formula, space group, system, lab value, method, remark, result
MoS₂, -, "two-dimensional (2D) nanosheet, uniaxially strained in-plane by +0.5%, normal to a shortest lattice vector", -, DFT (PBE), -, mean distance to the nearest neighbour 2.412 Å; height between the outermost atoms 3.121 Å; shortest distance from S to its first shell of neighbours 2.412 Å; longest distance from S to its first shell of neighbours 2.417 Å; transverse strain in the plane -0.116 %
rhombohedral Hg₂PF, "R3m, no. 160", -, -, DFT (PBEsol), -, formation energy -0.36 eV per atom
tetragonal Zr₂Ga, "I4/mcm, no. 140", -, -, LAK, -, density of states within about 0.2 eV of the Fermi level 0.930 states/eV per atom
Na2NiCl4, I41/amd, no spin, -, DFT (PBE), doubtful, density of states within about 0.4 eV of the Fermi level 0.934 states/eV per atom
trigonal YFeTeO₆, "P3̄1c, no. 163", -, -, PBE+U, -, magnetic moment 0.56 μB per atom
double perovskite Ba₂ScNbO₆, -, -, -, LAK, -, volume 14.5 Å³ per atom
hexagonal Ge₃As₄, "P6₃, no. 173", -, -, rSCAN, doubtful: it includes the strain energy of another functional's geometry, energy relative to the P63/m structure -34.27 meV/atom
Ru4SiPb, P-6m2, -, -, DFT (PBE), -, magnetic moment 0.24 μB per atom
VReSe4, -, sheet, -, GLLB-SC, doubtful, hole mass (harmonic mean over directions) 1.459 m_e
trigonal Ta₂Nb₃MoC₆, "P3m1, no. 156", "(112̄0) biaxial strain, ε = -2%", -, PET-OMat-S (machine-learned potential), -, volume 10.9 Å³ per atom
rhombohedral ZnSnN₂, "R3m, no. 160", -, -, DFT (PBEsol), without LO-TO splitting, highest zone-center phonon 623 cm⁻¹
tetragonal PbSiGe₂, "P4̄m2, no. 115", "uniaxially strained by +1% along [110], zero transverse strain", -, PW91, doubtful, density of states within about 0.2 eV of the Fermi level 0.082 states/eV per atom
Ti4Si3Ge, P2/m, at 15 GPa, -, DFT (PBEsol), -, density of states within about 0.2 eV of the Fermi level 0.526 states/eV per atom
PbRu2SnO6, P4/mmm, -, -, SevenNet-0 (machine-learned potential), without LO-TO splitting, highest zone-center phonon 543 cm⁻¹
SnGeSb₄Te₈, -, "two-dimensional (2D) nanosheet, +4% equibiaxial in-plane strain", -, DFT (PBE), -, theoretical smallest direct gap 0.646 eV
trigonal Mg₈S₇Se, "P3m1, no. 156", -, -, DFT (PBEsol), -, density 2.251 g/cm³; mean distance to the nearest neighbour 2.452 Å; lattice constant a 4.032 Å; lattice constant c 26.08 Å; mean distance from the Mg site to its 4 nearest neighbours 2.462 Å
BaAuBi, P63/mmc, at 1 GPa, BaAuBi (P63/mmc) at ambient pressure: volume 31.84 Å³/atom (diffraction), r2SCAN meta-GGA, -, volume 32.2 Å³ per atom
Cd5BeS3Se3, P3m1, -, -, DFT (PBEsol), -, density 5.111 g/cm³; mean distance to the nearest neighbour 2.456 Å; lattice constant a 4.090 Å; lattice constant c 20.27 Å; mean distance from the Be site to its 4 nearest neighbours 2.343 Å
tetragonal Ta₂Mo₂GeSi₇, "P4mm, no. 99", -, -, LAK, -, formation energy -0.28 eV per atom
SrCdBiF, P4/nmm, -, -, SevenNet-l3i5 (machine-learned potential), doubtful: it relaxed to a cell whose proportions differ from the given one's by over 8%, shear modulus (Hill average) 5.75 GPa; Young's modulus (Hill average) 16.54 GPa; elastic constant C11 79.95 GPa; elastic constant C12 35.43 GPa; elastic constant C13 33.90 GPa; elastic constant C33 51.23 GPa
YAlO3, R-3, -, "YAlO3 (perovskite, Pnma): formation enthalpy -1813.4 kJ/mol (298 K)", DFT (PBE), -, formation energy -3.19 eV per atom
monoclinic Zn₅Se₂Te₃, "Cm, no. 8", -, -, SevenNet-0 (machine-learned potential), -, volume 27.1 Å³ per atom
cubic Li₃Au, "Fm3̄m, no. 225", -, -, PET-OMat-S (machine-learned potential), without LO-TO splitting, highest zone-center phonon 362 cm⁻¹
ScInN2, C2/m, -1.5% biaxial strain in the (001) plane, -, r2SCAN meta-GGA, -, hole mass (harmonic mean over directions) 0.546 m_e
HgCd4Te5, I-4, on the lattice of HgZn4Te5, -, r2SCAN meta-GGA, -, mean distance to the nearest neighbour 2.682 Å; mean distance from the Cd site to its 4 nearest neighbours 2.682 Å
monoclinic ZrSn₃S₃Se₅, "Pm, no. 6", -, -, PBE+D3(BJ), -, formation energy -0.66 eV per atom
orthorhombic SnSi₃O₈, "Cmmm, no. 65", -, -, r2SCAN meta-GGA, -, hole mass (harmonic mean over directions) 1.368 m_e
orthorhombic Si₄CGe₃, "Amm2, no. 38", -, -, PET-OMat-S (machine-learned potential), -, formation energy 0.25 eV per atom
Pt₃TeS₂Se₃, -, two-dimensional (2D) nanosheet, -, GFN1-xTB (tight binding), -, theoretical band gap 1.09 eV
tetragonal Ba₂RuMnBi₄, "I4̄m2, no. 119", -, -, MACE-MPA-0 (machine-learned potential), without LO-TO splitting, highest zone-center phonon 155 cm⁻¹
layered hexagonal ScN, -, -, ScN (Fm-3m): band gap 0.9 eV, HSE06 hybrid DFT, -, theoretical band gap 1.45 eV
rhombohedral LiWO₃, "R3̄c, no. 167", -, -, r2SCAN+D3(BJ), -, elastic constant C33 278.5 GPa; elastic constant C44 126.7 GPa